| Crystal | Symmetry | System | Theory | Result | measured |
|---|---|---|---|---|---|
| In3GaBi4 | P-43m | - | r2SCAN+rVV10 | volume per atom 32 Å3/atom | - |
| Pd4Sr3As4 | Pmmm | - | r²SCAN | formation enthalpy -1.0 eV/atom | - |
| InSe | I4/mmm | - | r2SCAN+rVV10 | density ρ 6.54 g/cm^3; energy relative to competing phases 39 meV/atom; atomisation energy per atom 3.29 eV/atom | InSe (phase not stated): density = 5.55 g/cm³ |
| wadeite-type SnRb2Si3O9 | - | - | HSE06 | calculated min. direct gap 6.35 eV | - |
| Zn(N3)2 | P21/c | Ge on N's site | r2SCAN+rVV10, against HSE06's band edges | donor transition level below the conduction band minimum 2.23 eV; defect acceptor level above the valence band edge 2.98 eV; ionization energy of the deepest defect level, measured from the nearer band edge 2.23 eV; defect emission peak energy 2.08 eV; defect capture barrier Eb (classical) 1.19 eV | - |
| CuCaSF | P4/nmm | - | r²SCAN | formation enthalpy -2.3 eV/atom | - |
| Co5Fe11 | P4/mmm | neutral iron vacancy, Fe-rich growth conditions | r²SCAN | ΔEf 1.8 eV | - |
| hexagonal MnAs | - | - | OFR2 | formation enthalpy -0.3 eV/atom | formation enthalpy = -56.9 kJ/mol, or -0.295 eV per atom |
| SnAlMo3Nb3 | R3 | single copper impurity atom | r²SCAN | dilute heat of solution of Cu 0.85 eV; ΔH_sol(Cu) at saturation 0.95 eV; ΔV per Cu atom -1.9 Å^3; excess of the dissolution enthalpy at saturation over its element-referenced value 0.10 eV | - |
| CaSnTeO6 | P312 | - | HSE06 | calculated min. direct gap 4.94 eV; calculated band gap in the presence of spin-orbit coupling 4.70 eV; density ρ 5.24 g/cm^3; energy relative to competing phases -22 meV/atom | - |
| spinel Cr2CoO4 | - | - | HSE06 | calculated energy gap 3.8 eV | band gap = 2.5 eV (single crystal, 10 K, optical conductivity onset from reflectivity) |
| Zn2MgTe3 | Cc | - | r2SCAN+rVV10 | volume per atom 30 Å3/atom | - |
| SnY3Te2 | C2/c | - | r2SCAN+rVV10 | density ρ 6.02 g/cm^3; energy relative to competing phases -17 meV/atom; atomisation energy per atom 5.01 eV/atom; total DOS at the Fermi energy 0.31 per eV per atom | - |
| CsBiCdTe3 | Cmcm | atoms: as cut | G₀W₀@r2SCAN | calculated Eg (G0W0) 1.52 eV | - |
| CuZn2AlS4 | I-42m | - | B3LYP | calculated min. direct gap 3.13 eV; density ρ 3.61 g/cm^3; energy relative to competing phases 1 meV/atom | - |
| SF72Se11 | P-3 | - | HSE06 | calculated energy gap 6.3 eV | - |
| rock salt SnTe | Fm-3m | - | r²SCAN | volume per atom 32 Å3/atom | volume = 31.45 Å³/atom (diffraction) |
| Zn6VO4(PO4)3 | P1 | W on V's site | the study of a defect (r2SCAN, along one configuration coordinate) | defect emission linewidth (FWHM) at T = 300 K 0.66 eV; total Huang-Rhys (HR) factor of the defect centre 10.8 | - |
| Sn2Au3Ca | Pnma | - | r²SCAN | magnetic moment 0.0 Bohr magnetons per atom | - |
| SnZnTl2Te4 | I-42m | neutral tellurium vacancy | r2SCAN+rVV10 | ΔM_tot per vacancy 0.00 μ_B | - |
| VIn3O6 | Ia-3 | - | r²SCAN | density ρ 6.57 g/cm^3; energy relative to competing phases 45 meV/atom; atomisation energy per atom 4.90 eV/atom | - |
| diamond-cubic Ge | Fd-3m | - | r2SCAN+rVV10 | calculated energy gap 0.5 eV | - |
| RuHfGe | P-62m | - | r²SCAN | calculated energy gap 0.0 eV | - |
| Cr3Ta2Si | P63/mmc | - | GGA-PBEsol | calculated energy gap 0.0 eV | - |